DFT results

Ta<sub>3</sub>Al [Pm-3n], niobium on the tantalum site, 1 in 24 / HSE06 / density of states within about 0.4 eV of the Fermi energy 0.944 states/eV per atom
Ta<sub>3</sub>V<sub>2</sub>C<sub>5</sub> [C2/m], germanium on the carbon site (next to 3 Ta and 3 V), 1 in 15 / r2SCAN+SOC / density of states within about 0.4 eV of the Fermi energy 0.349 states/eV per atom
FrTl<sub>2</sub>Cl<sub>3</sub> [I4/mmm], (100) slab, 9.4 Å film / N12-SX / EA 1.50 eV
MgCuSi [P31m], neutral Mg vacancy, 27-atom cell, from the pure elements / PET-OMat-S (machine-learned potential) / energy of formation 1.38 eV
AgCu<sub>3</sub>Ni<sub>2</sub>Sn<sub>2</sub> [R-3m], (11-20) slab, 10.7 Å film / HSE06 / density of states within about 0.2 eV of the Fermi energy 0.303 states/eV per atom
Nb<sub>4</sub>WC<sub>2</sub>N<sub>3</sub> [P-6m2], molybdenum on the tungsten site, 1 in 4 / PBEsol / density of states within about 0.4 eV of the Fermi energy 0.344 states/eV per atom
TiNi2Sn [Fm-3m], (110) surface, 8.5 Å film / SevenNet-l3i5 (machine-learned potential) / surface energy per unit area 1.03 J/m2
LiSrP [Pnma] / PBEsol / effective mass of electrons 0.48 m_0
Zr<sub>4</sub>Pd<sub>3</sub>PtSnGeSi<sub>2</sub> [Cm] / r2SCAN / effective mass of electrons 0.65 m_0
Bi<sub>4</sub>Se<sub>3</sub>S<sub>5</sub> [Cm] / HSE06+D3 / mean nearest-neighbour distance of Se 2.366 Å / mean nearest-neighbour distance of S 2.434 Å
BaAg<sub>2</sub>SiSe<sub>2</sub>Te<sub>2</sub> [C2] / SevenNet-l3i5 (machine-learned potential) / lowest zone-centre optic mode frequency (negative when imaginary) 21.04 cm^-1
stannite-type copper zinc tin sulphide, lead on the copper site, 1 in 10 / PET-MAD-S 1.6 (machine-learned potential) / substitutional energy 1.29 eV
VPtGa [I4mm], (110) slab, 7.8 Å film / HSE06 / work function 4.39 eV
Zr<sub>2</sub>PtGa<sub>2</sub> [P4/mbm], (100) slab, 16.2 Å film / r2SCAN / density of states within about 0.2 eV of the Fermi energy 0.532 states/eV per atom
MgMo<sub>2</sub>Si<sub>2</sub> [P4/mbm], titanium on the molybdenum site, 1 in 12 / r2SCAN+SOC / density of states within about 0.4 eV of the Fermi energy 0.235 states/eV per atom
LuOBiS<sub>2</sub> [P4/nmm] / mBEEF / theoretical band gap 0.95 eV
Al<sub>2</sub>B<sub>2</sub>P<sub>3</sub>Sb [R3m], (11-20) slab, 5.5 Å film / HLE17 / work function 6.02 eV
La5GeSe4 [I4/m], neutral Ge-on-Se antisite, 30-atom cell, from the pure elements / rev-vdW-DF2 (remark: doubtful: it includes the strain energy of another functional's geometry) / energy of formation 2.03 eV
Cu<sub>2</sub>InGaO<sub>4</sub> [P-3m1], silicon on the gallium site, 1 in 4 / PET-OMat-S (machine-learned potential) / substitutional energy -0.23 eV
UNi<sub>2</sub>As<sub>2</sub> [P4/nmm] / HSE06 / magnetic moment per atom 0.47 μB/atom
LaMnSbO6 [P312], (11-20) surface, 10.2 Å film / r2SCAN / magnetic moment per atom 0.33 μB/atom
NbSe<sub>2</sub>Cl<sub>2</sub> [P-1] / r2SCAN+D3(BJ)-ATM / volume 24.0 Å3/atom [experimental value: volume 23.68 Å³/atom (diffraction)]
SrCaO2 [P4/mmm], N substituting for O (next to 2 Ca and 4 Sr), 1 in 16 / r2SCAN / net spin magnetic moment per cell 1 Bohr magnetons
ScAgTe<sub>2</sub>O<sub>8</sub> [Cmmm], (010) slab, 7.1 Å film / HSE06 / theoretical band gap 1.10 eV
Hf<sub>3</sub>Ru<sub>3</sub>Ge<sub>2</sub>Si [P-62m] / PBEsol / volume 15.6 Å3/atom
MoAl<sub>5</sub> [R-3c], copper on the molybdenum site, 1 in 8 / MACE-MPA-0 (machine-learned potential) / substitutional energy 2.03 eV
TiSn3SSe7 [Pm], As substituting for Se (site 3 of 7), 1 in 14 / r2SCAN+D3(BJ) / lattice constant a 6.521 Å / unit-cell edge length b 3.728 Å / unit-cell edge length c 12.24 Å / average of the 3 shortest interatomic distances from the doping site 2.714 Å / relative change in volume per atom -0.692 %
Mn2RhSe4 [P1], neutral Mn vacancy (6-fold site), 35-atom cell / r2SCAN / average nearest-neighbor outward relaxation at the defect site 0.007 Å / largest host-atom relaxation distance 0.110 Å
Ca<sub>3</sub>Cu<sub>2</sub> [P4/mbm], zinc on the copper site, 1 in 12 / r2SCAN / substitutional energy -0.36 eV
Sc<sub>6</sub>AlN<sub>7</sub> [C2/m] / SevenNet-l3i5+D3(BJ) (machine-learned potential) / E<sub>form</sub> -1.96 eV atom⁻¹
H<sub>4</sub>CoO<sub>2</sub>Br<sub>2</sub> [C2/m], neutral oxygen interstitial, 27-atom cell / SOGGA11-X (remark: doubtful) / theoretical largest eigenvalue gap in the neighborhood of the Fermi level 6.501 eV
Pt4Zn3Al [Fmmm] / vdW-DF3-opt1 / density of states within about 0.4 eV of the Fermi energy 0.228 states/eV per atom